Calculations on spinel CdIn2O4 [Fd-3m] with r2SCAN+rVV10 yield a V/N of 13.8 A^3/atom. In the lab, it shows a volume of 13.75 Å³/atom (diffraction).
Calculations on tetragonal TiSc4N5 [I4/mmm] with PBEsol+DMFT at 600 K yield a spectral weight on magnetic ions normalised to the total at the poorer edge of the DMFT energy gap, assigned 0 if there is no gap or a broad band sets it of 0.00 %.
Calculations on rhombohedral ScRbTe2 [R-3m] with G0W0@r2SCAN yield a G0W0-corrected r2SCAN minimum direct band gap of 2.77 eV and a lowest direct bandgap relative to the fundamental bandgap (one-shot GW from r2SCAN) of 0.62 eV.
With DFT (r2SCAN), we obtain for monoclinic Sn2Zn2SbP3(001) [C2] a surface energy of 0.65 J m⁻².
With hybrid DFT (HSE06), we obtain for tetragonal Na2SnF6 (sodium hexafluorostannate) [P4_2/mnm] a calculated VBM–CBM gap of 7.67 eV.
With HSE06+D3, we obtain for monoclinic C15H8O2NF3 [Cc] an E_f of -0.36 eV per atom.
With derived from the RPA on the spins' coupling (on r2SCAN+U's orbitals), we obtain for CrF5 [Pbcm] (remark: too small to rank the orders) a RPA stabilization energy of the lowest antiferro- or ferrimagnetic order over FM of 3.1 meV per magnetic atom.
With r2SCAN+U, we obtain for orthorhombic Sc2Co2O3Se2 [Immm] a crystal density of 4.83 g/cc.
Calculations on tetragonal InMg2CuS4 [I-42m] with r2SCAN+rVV10 yield a shear elastic modulus of 22 GPa and an elastic modulus (E) of 61 GPa.
With DFT (r2SCAN), we obtain for the (0001) surface of TaOs3 [P63/mmc] a work function of 4.79 eV.
With r2SCAN+rVV10, we obtain for tetragonal Sc4BiTe3 [I4/mmm] a B0 of 69 GPa.
Calculations on tetragonal VZn2O4 [P4_122] with DFT (r2SCAN) yield a calculated VBM–CBM gap of 0.46 eV.
Calculations on trigonal Fe4K2O7 [P-31m] with r2SCAN+U yield a calculated Eg^dir of 2.42 eV. Measurements on it find an optical gap of 1.44 eV (powder, UV-visible diffuse reflectance).
With hybrid DFT (HSE06), we obtain for NaCuSe2 [Pnnm] a bulk modulus calculated with the HSE06 hybrid functional of 28.3 GPa, a shear modulus (HSE06) of 13 GPa and a HSE06 Young's modulus of 33 GPa.
With DFT (HSE06), we obtain for trigonal VMg2O3 [P-3m1] an Eg (HSE06 starting point for G₀W₀) of 3.14 eV.
With diffusion Monte Carlo on cohesion (with LDA's fixed nodes, against r2SCAN), we obtain for NiAs-type BaO [P63/mmc] a diffusion Monte Carlo correction to the cohesive energy of -0.13 eV per atom.